{"formula": "ZnS (zinc monosulfide)", "sg": "R3m, rhombohedral", "case": "(0001)-plane biaxial strain: +1.5%", "xc": "r2SCAN", "lowest optical phonon frequency at Γ (imaginary shown as negative) [cm⁻¹]": 58.18}
{"formula": "Ti₄TaCo₃", "sg": "P4/mmm, tetragonal", "xc": "r2SCAN", "lowest optical phonon frequency at Γ (imaginary shown as negative) [cm⁻¹]": 70.00}
{"formula": "Hf₂Pt₂Se₇Te", "sg": "P3m1, trigonal", "xc": "r2SCAN+rVV10", "remark": "without LO-TO splitting", "maximum zone-center phonon frequency (no LO-TO splitting) [cm⁻¹]": 230}
{"formula": "In₅GaSe₃S₃", "sg": "P3m1, trigonal", "case": "(0001)-plane biaxial strain: +1.5%", "xc": "PET-OMAD-S+D3(BJ) (machine-learned potential)", "lowest optical phonon frequency at Γ (imaginary shown as negative) [cm⁻¹]": 20.32}
{"formula": "Cd₃ZnO₄", "sg": "R3m, rhombohedral", "xc": "PBEsol", "volume per atom [Å3/atom]": 14.9}
{"formula": "ZrTiC₂", "sg": "P-3m1, trigonal", "xc": "r2SCAN-L", "ΔEf [eV atom⁻¹]": -0.82}
{"formula": "LaYCo", "sg": "Immm, orthorhombic", "xc": "PBEsol", "lowest optical phonon frequency at Γ (imaginary shown as negative) [cm⁻¹]": 56.36}
{"formula": "Na₂BiInS₄", "sg": "P2/m, monoclinic", "xc": "PBEsol", "transverse acoustic velocity vT in polycrystalline form [km/s]": 2.435, "θD^el [K]": 286.5}
{"formula": "Zn₃WN₄", "sg": "I-42m, tetragonal", "xc": "PET-OMAD-S (machine-learned potential)", "ΔEf [eV atom⁻¹]": -0.35}
{"formula": "cubic barium silicide", "xc": "SOGGA", "remark": "without LO-TO splitting", "maximum zone-center phonon frequency (no LO-TO splitting) [cm⁻¹]": 382, "expt.": "BaSi2 (orthorhombic, Pnma): highest zone-centre phonon = 486 cm⁻¹ (film, Raman microscopy)"}
{"formula": "MgHg₂Zn₃S₆", "sg": "Cm, monoclinic", "xc": "SevenNet-0 (machine-learned potential)", "volume per atom [Å3/atom]": 22.9}
{"formula": "Y₆Al₂CrN₃", "sg": "C2/m, monoclinic", "xc": "HSE06", "remark": "not the ground state", "magnetic moment [μB/atom]": 0.40}
{"formula": "NiCuAl2", "sg": "P4/mmm", "xc": "BEEF-vdW", "ΔEf [eV atom⁻¹]": -0.43}
{"formula": "WNiCu2", "sg": "P4mm", "xc": "LDA", "theoretical VBM–CBM gap [eV]": 0.00}
{"formula": "Ti6PdPt", "sg": "Pm-3", "xc": "r2SCAN+D3(BJ)-ATM", "mean density of states in a window of roughly ±0.2 eV centred on EF [states/eV per atom]": 1.200}
{"formula": "TiRuAl", "sg": "Cmcm", "xc": "PBEsol", "aggregate compressional wave velocity VP [km/s]": 6.461, "transverse acoustic velocity vT in polycrystalline form [km/s]": 3.372, "θD^el [K]": 456.0}